How well do first-principles methods describe SrMnSn (P4/nmm)?

Lattice constant c. Calculations give 7.65 Å with r2SCAN+rVV10 and 7.692 Å with r2SCAN. Experiment gives 7.743 Å (diffraction) and 7.74 Å (diffraction).

Volume. Calculations give 28.31 Å³/atom with CHGNet 0.3.0 (machine-learned potential), 27.51 Å³/atom with rVV10, 28.06 Å³/atom with r2SCAN, 26.26 Å³/atom with PBEsol, 29.75 Å³/atom with GAM and 27.61 Å³/atom with r2SCAN+rVV10. In the lab it is 28.01 Å³/atom (diffraction).

Lattice constant a. Calculations give 4.677 Å with r2SCAN and 4.653 Å with r2SCAN+rVV10. Measurements give 4.659 Å (diffraction).